We ran PET-OMat-S (machine-learned potential) on As3 Cd2 Ge1 P1 Si1 (space group P1) and found that its Voigt–Reuss–Hill shear modulus is 29.95 GPa, its polycrystalline Young's modulus (Hill) is 76.50 GPa, its ν_H is 0.277, its speed of sound (longitudinal, polycrystalline) is 4.462 km s⁻¹, its transverse wave speed c_T in a polycrystalline solid is 2.478 km s⁻¹ and its Θ_D (elastic) is 282.0 K.

When Ga1 Mn6 Sn4 Zn1 (space group P6/mmm) is calculated with r2SCAN meta-GGA (remark: doubtful), the E_form is 0.02 eV per atom.

We ran HSE06 hybrid DFT on Ca1 Cu2 Hf1 (space group P4/mmm) and found that its cell volume per atom is 19.8 Å3/atom.

When As3 Ga2 In2 P1 (space group C2) is calculated with r2SCAN meta-GGA, the E_form is -0.42 eV per atom.

We ran DFT-LDA on Au2 Ba1 P4 (space group Fddd) (remark: doubtful: the gap is so narrow that the bands may be crossed or inverted) and found that its computed band gap is 0.06 eV.

We ran PET-OMat-S (machine-learned potential) on Ag2 Cd2 In2 Se5 Te1 (space group P1) and found that its cell volume per atom is 30.3 Å3/atom.

When In1 Nb3 (space group P4/mmm) is calculated with HSE12s, the computed band gap is 0.00 eV. Measurements on In1 Nb3 (Pm-3n) find a band gap of 0 eV (a metal, no gap).

When Ag1 Ca1 I1 S1 (space group R-3m) is calculated with HSE06+D3 (remark: without LO-TO splitting), the ω_max(Γ) is 290 cm⁻¹.

We ran PET-OMAD-S (machine-learned potential) on Cd3 Se1 Te3 Zn1 (space group R3m) and found that its Voigt–Reuss–Hill shear modulus is 15.59 GPa, its polycrystalline Young's modulus (Hill) is 41.84 GPa, its elastic tensor component C11 is 68.92 GPa, its elastic tensor component C12 is 34.70 GPa, its elastic tensor component C13 is 28.99 GPa and its elastic tensor component C33 is 73.71 GPa.

When S2 Ta3 (space group I4/mmm) is calculated with optB88-vdW, the E_form is -0.73 eV per atom.

When hexagonal Mg3BN3 (-0.8% biaxial strain in the (10-10) plane) is calculated with HSE06 hybrid DFT, the unit-cell edge length c is 15.89 Å, the ρ is 2.433 g cm⁻³, the average nearest-neighbor distance is 1.729 Å, the shortest N–X distance (X in the first shell) is 1.334 Å, the longest N–X distance (X = first-shell neighbor) is 2.040 Å and the out-of-plane strain ε_⊥ for the (10-10) orientation is 0.704 %. Measurements on Mg3BN3 (hexagonal, Mg3BN3(I), low-pressure phase, P63/mmc) find a density of 2.39 g/cm³. Measurements on unstrained Mg3BN3 (P63/mmc) find a = 3.545, c = 16.035 Å (diffraction).

When BaPdBi2 (space group Cmcm) is calculated with r2SCAN meta-GGA, the E_form is -0.76 eV per atom.